First-principles data

compound & space group & case & experiment & method & V/N [Å³ per atom] \\
\hline
YAlO$_{3}$ & Pnma, No. 62 & - & YAlO3 (P63/mmc): volume 12.34 Å³/atom (diffraction) & GGA-PBEsol & 10.1 \\
Si$_{5}$C$_{3}$ & Pm, No. 6 & at 3 GPa & - & r²SCAN & 11.4 \\
delta-MoN & P63mc & -4.5% uniaxial strain along [0001] & unstrained MoN (P63mc): volume 10.01 Å³/atom (diffraction) & PET-OMAD-S (machine-learned potential) & 9.7 \\
Si7Ge & P-43m & - & - & GFN1-xTB (tight binding) & 22.3 \\
TaVS5 & I4mm & at 0.5 GPa & - & GGA-PBE & 31.7 \\
In$_{5}$P$_{2}$As$_{3}$ & R3m, No. 160 & -1.5% biaxial strain in the (11-20) plane & - & PET-OMAD-S (machine-learned potential) & 26.6 \\
HfZr & P$\bar{6}$m2, No. 187 & -4.5% biaxial strain in the (0001) plane & - & GGA-PBEsol & 20.9 \\
HfSnS$_{3}$Se & P3m1, No. 156 & +2.4% uniaxial strain along [1-100] & - & rev-vdW-DF2 & 23.6 \\
Ba$_{2}$ZrPbO$_{6}$ & P4/mmm, No. 123 & -1% uniaxial strain along [001] & - & r²SCAN & 15.2 \\
TiPtSi$_{2}$ & Pmmm, No. 47 & -1.2% uniaxial strain along [010] & - & GGA-PBEsol & 13.9 \\
Ti$_{3}$Ir$_{3}$GeSi$_{2}$ & P$\bar{6}$, No. 174 & +1% biaxial strain in the (0001) plane & - & PET-OMAD-S (machine-learned potential) & 14.6 \\
Ir$_{4}$GeSi & R$\bar{3}$m, No. 166 & - & - & optB86b-vdW & 15.4 \\
BaAl2ZrO6 & P4/mmm & at 2.5 GPa & - & GGA-PBE & 10.7 \\
CoPd$_{2}$Ni$_{3}$ & C2, No. 5 & - & - & GGA-PBEsol & 12.0 \\
scheelite-type HfGeO$_{4}$ & - & - & volume 10.34 Å³/atom (diffraction) & MACE-MPA-0+D3(BJ) (machine-learned potential) & 10.4 \\
Ba2BiTaO6 & P4/mmm & - & - & MACE-MPA-0 (machine-learned potential) & 16.4 \\
ZrMoN$_{2}$ & P4/mmm, No. 123 & - & - & MACE-MPA-0 (machine-learned potential) & 11.3 \\
AlPS$_{2}$Te$_{2}$ & C2, No. 5 & -1.5% biaxial strain in the (001) plane & - & PBE+D3(BJ) & 28.1 \\
TiNbGe2 & Cmmm & at 2.5 GPa & - & r²SCAN & 16.1 \\
Sr$_{4}$AgCuO$_{8}$ & C2/m, No. 12 & -4.5% biaxial strain in the (001) plane & - & MACE-MPA-0 (machine-learned potential) & 13.6 \\
Ge$_{3}$Sn & R3m, No. 160 & - & - & SevenNet-l3i5 (machine-learned potential) & 26.3 \\
brookite TiO$_{2}$ & Pbca, No. 61 & - & volume 10.72 Å³/atom (diffraction) & GFN1-xTB (tight binding) & 9.6 \\
Bi$_{2}$Sr$_{2}$CdCu$_{2}$O$_{8}$ & I4/mmm, No. 139 & - & - & PBE+D3(BJ) & 14.4 \\
LaLuF$_{6}$ & P2/m, No. 10 & - & - & PW91 & 16.2 \\
4H-Ge & P6$_{3}$/mmc, No. 194 & +2% biaxial strain in the (0001) plane & unstrained Ge (Fd-3m): volume 22.63 Å³/atom (298 K, diffraction) & Tersoff (force field) & 23.4 \\
ScHgGe & F-43m & - & - & GGA-PBE & 23.3 \\
Li2TaNbO6 & C2 & -1.5% biaxial strain in the (001) plane & - & MACE-MPA-0 (machine-learned potential) & 12.2 \\
AgInB$_{2}$C$_{2}$ & P$\bar{3}$m1, No. 164 & at 3 GPa & - & PET-OMAD-S (machine-learned potential) & 10.8 \\
Te-I & - & -2.4% biaxial strain in the (0001) plane & unstrained Te (P3121): volume 33.99 Å³/atom (diffraction) & r2SCAN+D3(BJ) & 32.9 \\
zinc-blende MgS & - & - & MgS (Fm-3m): volume 17.61 Å³/atom (diffraction) & GGA-PBE & 23.1 \\
Ti$_{3}$MoCo$_{8}$ & R3m, No. 160 & - & - & GGA-PBEsol & 11.7 \\
Ru$_{3}$Si & Fm$\bar{3}$m, No. 225 & - & - & GGA-PBE & 13.6 \\